Calculated properties

EAM (force field) gives TiMo in Cmmm (-0.5% uniaxial strain along [010]) (remark: doubtful: it relaxed to a cell whose proportions differ from the given one's by over 8%) a cell volume per atom of 16.5 Å^3/atom.

DFT-PBEsol gives Cs2NaCoF6 in Fm-3m (remark: doubtful) a mean distance d_avg of the 6 nearest atoms from the Na site of 2.381 Å.

DFT-HSE06 predicts that a sheet of WMoS2Se2 has an electron affinity of 3.89 eV.

DFT-PBEsol gives Gd2CuS4 in I4/mmm an E_f of -1.42 eV atom⁻¹.

Experiment gives unstrained LuF3 (Pnma) an electronic permittivity of 2.529 (along a, 295 K, polarized infrared reflectance) and a refractive index of 1.525 (at 589 nm, only one index listed). DFT-PBEsol gives LuF3 in P-3m1 (+1.5% shear strain between [1-100] and [11-20]) a minimum optical phonon frequency ω_min at the Γ point (imaginary modes negative) of 126.0 cm-1, a mean high-frequency relative permittivity of 2.473 and a mean long-wavelength refractive index of 1.572.

DFT-HSE06 gives LaAlTa2O8 in C2 (+2% biaxial strain in the (100) plane) a calculated minimum direct band gap of 5.004 eV.

When GeS (Pnma) is measured, the volume is 20.48 Å³/atom (diffraction). DFT-r2SCAN gives rock-salt GeS in Fm-3m a cell volume per atom of 19.6 Å^3/atom.

PW91 gives ScInN2 in P3m1 an electron band mass of 0.21 m_e.

DFT (LDA) gives Pt3Mg3ZnSn in Pmm2 a cell volume per atom of 16.2 Å^3/atom.

DFT-PBE gives Pb3CGe2 in P3m1 a minimum optical phonon frequency ω_min at the Γ point (imaginary modes negative) of 27.01 cm-1.

DFT (LDA) gives Sc2GaN3 in P-3m1 an E_f of -1.70 eV atom⁻¹.

Experiment gives Sn3N4 (γ, spinel, Fd-3m) a bulk modulus of 149 GPa (equation of state). PET-MAD-S 1.6+D3(BJ) (machine-learned potential) gives tin nitride in P31c a compression modulus of 119 GPa.

DFT-PBEsol predicts that monoclinic NaOH in P21/m (-1% biaxial strain in the (001) plane) has a longest H–X distance (X = first-shell neighbor) of 0.977 Å and a lattice strain perpendicular to the (001) planes of 0.476 %.

PET-OMAD-S (machine-learned potential) predicts that ordered PbHf0.5Ti0.5O3 in P4/mmm (at 3 GPa) has a cell volume per atom of 12.8 Å^3/atom.

DFT-PBE predicts that TaNb3O8 in Cmmm has a near-Fermi-level density of states (DOS, window half-width ≈ 0.4 eV) of 0.471 states/eV per atom.

When unstrained AlAs (zincblende, F-43m) is measured, the static permittivity is 10.1 (300 K). DFT-PBE gives cubic aluminum arsenide (uniaxial strain ε = +1.2% along [001]) a static dielectric constant ε0 of 11.6.